{"formula": "CeTeCl", "sg": "P4/nmm, no. 129", "xc": "DFT-r2SCAN", "density of states within about 0.2 eV of the Fermi energy [states/eV per atom]": 1.792, "spin polarization near E_F [%]": 100, "largest atomic spin magnetic moment [μB]": 1.006}
{"formula": "V2Co3", "sg": "I4/mmm", "case": "at 16 GPa", "xc": "PBEsol+SOC", "density of states within about 0.2 eV of the Fermi energy [states/eV per atom]": 0.976, "largest atomic spin magnetic moment [μB]": 1.068, "largest orbital moment magnitude on any atom [μB]": 0.044}
{"formula": "fcc iridium", "experiment": "Ir (Fm-3m): product of resistivity and mean free path = 3.8 10⁻¹⁶ Ω m² (film, 295 K, by Fuchs' model, Fuchs-Sondheimer fit of resistivity against thickness)", "xc": "DFT (LDA)", "density of states within about 0.2 eV of the Fermi energy [states/eV per atom]": 0.910, "average Fermi velocity [10⁵ m/s]": 7.952, "ħω_p (directional average) [eV]": 10.79, "ρ × λ (directional average) [10⁻¹⁶ Ω m²]": 3.671}
{"formula": "CoIn2", "sg": "I4/mcm, no. 140", "xc": "vdW-DF-cx", "remark": "doubtful", "density of states within about 0.2 eV of the Fermi energy [states/eV per atom]": 0.762}
{"formula": "HfTiTaSn", "sg": "P4mm, no. 99", "xc": "r2SCAN+SOC", "density of states within about 0.2 eV of the Fermi energy [states/eV per atom]": 0.615, "average Fermi velocity [10⁵ m/s]": 3.968}
{"formula": "ZrAgAl", "sg": "P-6m2, no. 187", "case": "-1.5% uniaxial strain along [0001]", "xc": "SOGGA", "density of states within about 0.2 eV of the Fermi energy [states/eV per atom]": 0.720, "average Fermi velocity [10⁵ m/s]": 3.535, "elastic strain energy [meV atom⁻¹]": 1.047, "uniaxial stress (tension positive) [GPa]": -0.978}
{"formula": "Pd3In2", "sg": "I4/mmm, no. 139", "case": "on the lattice of Pd3Al2", "xc": "vdW-DF-C09", "density of states within about 0.2 eV of the Fermi energy [states/eV per atom]": 0.314}
{"formula": "V3Mo3Sb2", "sg": "R32", "xc": "TM", "density of states within about 0.2 eV of the Fermi energy [states/eV per atom]": 0.634}
{"formula": "LaPt3Al2", "sg": "P6/mmm, no. 191", "case": "+2.25% shear strain between [0001] and [11-20]", "xc": "DFT (LDA)", "density of states within about 0.2 eV of the Fermi energy [states/eV per atom]": 0.330}
{"formula": "YIr4In", "sg": "F-43m, no. 216", "xc": "DFT-PBEsol", "density of states within about 0.2 eV of the Fermi energy [states/eV per atom]": 1.027, "ħω_p (directional average) [eV]": 3.450, "ρ × λ (directional average) [10⁻¹⁶ Ω m²]": 11.56}
{"formula": "PdAuAgIn", "sg": "Pmmm, no. 47", "case": "on the lattice of PdAuCuIn", "xc": "HSEsol+SOC", "density of states within about 0.2 eV of the Fermi energy [states/eV per atom]": 0.312, "average Fermi velocity [10⁵ m/s]": 8.939}
{"formula": "ZrNiAl", "sg": "P6_3/mmc, no. 194", "xc": "DFT-HSE06", "density of states within about 0.2 eV of the Fermi energy [states/eV per atom]": 0.370}